Calculated properties

NaAlSe2 (space group C2/c) / DFT (PBEsol) / calculated lowest direct band-gap energy E_dir: 2.494 eV
Zn2Cd3Se2Te3 (space group Imm2), at 2 GPa / DFT (r2SCAN) / atomic volume: 28.8 Å³ per atom
wolframite-type scandium orthoniobate (space group P2/c, monoclinic) / hybrid DFT (HSE06) / calculated electronic band gap: 5.20 eV [expt.: band gap = 4.8 eV (monoclinic wolframite-type, powder, UV-vis diffuse reflectance)]
Zn4HgTe4S (space group I-4, tetragonal) / PET-MAD-S 1.6 (machine-learned potential) / lowest optical phonon frequency at Γ (imaginary shown as negative): 46.43 cm⁻¹
Ga5PSb4 (space group I-4) / B3PW91 / calculated electronic band gap: 1.27 eV
CsKRbBiF6 (space group R3) / DFT (r2SCAN) / atomic volume: 21.5 Å³ per atom
TiSi5C6 (space group P3m1, trigonal) / HISS / calculated lowest direct band-gap energy E_dir: 2.676 eV / orientationally averaged effective hole mass (harmonic average): 0.711 m₀ / Hill shear modulus: 112.4 GPa / aggregate Young's modulus Y (VRH): 290.2 GPa / elastic stiffness constant C11: 498.3 GPa / elastic stiffness constant C12: 118.6 GPa
TiAg2Na2S4 (space group C222, orthorhombic) / DFT (PBEsol) / orientationally averaged effective hole mass (harmonic average): 0.723 m₀